* LaFeGe3 (I4mm): DFT-r2SCAN average volume per atom 19 Å3/atom; vs experimental value: volume = 19.01 Å³/atom (295 K, diffraction)
* Fr2CuAgS3O (Cm): DFT-PBEsol bulk modulus B_0 17 GPa
* FeB-type MnB, +2% (100) biaxial strain: DFT-PBEsol net spin moment 0.9 μB/atom; vs experimental value: unstrained MnB (Pnma): saturation moment per atom = 0.96 μB (0 K)
* Ga7P2As5 (R3m): GFN1-xTB (tight binding) average volume per atom 24 Å3/atom
* Mg2AsPS6 (R3): rVV10 orientationally averaged effective hole mass (harmonic average) 1.109 m_0, Hill-averaged shear modulus G_H 18.32 GPa, modulus of elasticity (Hill average) 45.97 GPa, c11 100.2 GPa, c12 26.64 GPa
* Al4ZnGa (P4/mmm), with the lattice vectors of Mg4ZnGa: rev-vdW-DF2 DOS near E_F (about ±0.2 eV) 0.470 states/eV per atom
* In3AlN4 (R3m): DFT-r2SCAN average volume per atom 14 Å3/atom
* SrPt2Al9 (P6/mmm), on the lattice of SrCo2Al9: rMS-RPBEl DOS near E_F (about ±0.4 eV) 0.352 states/eV per atom
* Rb2HfCl2I4 (C2/m), uniaxial strain ∥ [100]: -1%: DFT-r2SCAN (remark: without LO-TO splitting) highest Γ-point phonon frequency 293 cm-1
* Sn2Ge7Si3 (P3m1): SG4 bulk modulus B_0 67 GPa
* Al3P2As (P3m1): DFT (LDA) bulk modulus B_0 85 GPa
* HgSbP (Cm): DFT (LDA) (remark: doubtful: it includes the strain energy of another functional's geometry) formation energy from the elements 0.2 eV/atom
* NiWO4 (P2/c): HISS (remark: not the ground state) calculated electronic band gap 4.5 eV; vs experimental value: band gap = 2.97 eV (wolframite)
* Sr2TiRuO6 (I4/m): DFT-PBEsol (remark: without LO-TO splitting) highest Γ-point phonon frequency 801 cm-1
* TiTaC (P2_1/m): r²SCAN+SOC DOS near E_F (about ±0.2 eV) 0.707 states/eV per atom
* MgZrCd (P4/nmm): r²SCAN-L DOS near E_F (about ±0.2 eV) 0.588 states/eV per atom
* Pd2ZnAl (P4/mmm), with the lattice vectors of Pd2AuAl: DFT-PBEsol in-plane ρλ product 11.28 10⁻¹⁶ Ω m², ρ_0 × λ (∥ c) 7.801 10⁻¹⁶ Ω m²
* Zr2InAl (P4/mmm), +0.5% biaxial strain in the (100) plane: DFT-HSE06 lowest optical-branch frequency at the BZ center (negative for an imaginary mode) 98.68 cm-1
* YScIn2N4 (Cm): DFT-r2SCAN m_e* 0.18 m_0
* WMoPt2 (Pmm2): DFT (LDA) DOS near E_F (about ±0.2 eV) 0.735 states/eV per atom, mean Fermi speed 3.642 10⁵ m/s
* Ba2CuNiO4 (C2/m): DFT-HSE06 largest local magnetic moment (spin contribution) 0.652 μ_B
* Co4Ga3Ge (P4/mmm), +1% uniaxial strain along [110]: DFT-PBEsol average volume per atom 12 Å3/atom
* CdMgZn3STe4 (Cm): DFT-r2SCAN formation energy from the elements -0.7 eV/atom
* Ta3Nb (Cmcm): DFT-PBEsol lowest optical-branch frequency at the BZ center (negative for an imaginary mode) 86.88 cm-1, dimensionless electron–phonon coupling λ_el-ph 1.014, conduction-electron mean free path at 300 K 2.987 nm